DFT results

According to r2SCAN+rVV10, orthorhombic Cs₂BaF₄ (Cmce, No. 64) has an E_form of -3.4 eV/atom.

According to DFT-r2SCAN, tetragonal Mg₃B₂N₄ (P4₂/nnm, No. 134) has an E_form of -1.0 eV/atom.

According to DFT-PBE, Ge2TeS (Pmc21) has an E_form of -0.1 eV/atom.

In experiments on NaMgF3 (Pnma), the formation enthalpy is -1716 kJ/mol (298 K). At the DFT-PBEsol level, cubic sodium magnesium fluoride shows an E_form of -3.2 eV/atom.

At the r2SCAN+rVV10 level, RbY2AsS2 (P-3m1) shows an E_form of -2.1 eV/atom.

At the r2SCAN+rVV10 level, cubic Ba₃GeO (Pm3̄m, No. 221) shows an E_form of -1.5 eV/atom.

According to r2SCAN+D4, monoclinic GeB₂O₃F₂ (C2/m, No. 12) has an E_form of -2.4 eV/atom.

According to DFT-r2SCAN, rhombohedral ZnFe₂TcO₆ (R3, No. 146) has an E_form of -1.6 eV/atom.

According to DFT-r2SCAN, orthorhombic ReFeSi (Cmcm, No. 63) has an E_form of -0.2 eV/atom.

According to DFT-r2SCAN, hexagonal Sc₂PtAl₃ (P6₃/mmc, No. 194) has an E_form of -0.9 eV/atom.

At the DFT-r2SCAN level, tetragonal Ba₂MoO₄ (I4/mmm, No. 139) shows an E_form of -2.7 eV/atom.

At the HSEsol level, cubic Mg₃ZnTe₄ (P4̄3m, No. 215) shows an E_form of -0.9 eV/atom.

According to r2SCAN+U, triclinic FeNbV₂O₇ (P1̄, No. 2) has an E_form of -2.5 eV/atom.

According to DFT-r2SCAN, tetragonal Li₂Ba(O₂)₂ (I4̄2d, No. 122) has an E_form of -1.6 eV/atom.

At the DFT-r2SCAN level, tetragonal CsNaCo₄As₄ (P4/mmm, No. 123) shows an E_form of -0.3 eV/atom.

According to DFT-r2SCAN, VFeB2 (Amm2) has an E_form of -0.6 eV/atom.

According to r2SCAN+rVV10, orthorhombic KCuZrS₃ (Cmcm, No. 63) has an E_form of -1.5 eV/atom.

According to DFT-HSE06, Rb2HgNiCl6 (I4/mmm) has an E_form of -1.4 eV/atom.

At the r2SCAN+U level, orthorhombic CrNbVO₆ (Cmmm, No. 65) shows an E_form of -2.6 eV/atom.

At the DFT-HSE06 level, LaBiF6 (Pm) shows an E_form of -3.4 eV/atom.

According to DFT-PBE, cubic LiCa₂Pt (Fm3̄m, No. 225) has an E_form of -0.5 eV/atom.

At the DFT-PBE level, orthorhombic RbCuS (Pnma, No. 62) shows an E_form of -0.8 eV/atom.

According to r2SCAN+U, Lu2Mn2O7 (Fd-3m) has an E_form of -2.9 eV/atom.

According to DFT-r2SCAN, YCo3Si (P4mm) (no spin) has an E_form of -0.2 eV/atom.

According to r2SCANh, triclinic AgZn₃BS₅ (P1, No. 1) has an E_form of -0.7 eV/atom.

At the r2SCAN+rVV10 level, Cd2AsP3 (Pc) shows an E_form of -0.1 eV/atom.

According to r2SCAN+rVV10, orthorhombic HfVF₈ (Cccm, No. 66) has an E_form of -3.6 eV/atom.

At the r2SCAN+U level, monoclinic Zn₂FeO₃ (P2₁, No. 4) shows an E_form of -1.6 eV/atom.

At the DFT-r2SCAN level, Zr3AuN (Pm-3m) shows an E_form of -1.1 eV/atom.

According to DFT-PBEsol, rhombohedral LaMg₂Ni₉ (R3̄m, No. 166) has an E_form of -0.2 eV/atom.

According to DFT-r2SCAN, MgNiSn (P42/mnm) has an E_form of -0.2 eV/atom.

At the DFT-r2SCAN level, Pa3Os2RhP3 (P-6m2) shows an E_form of -1.1 eV/atom.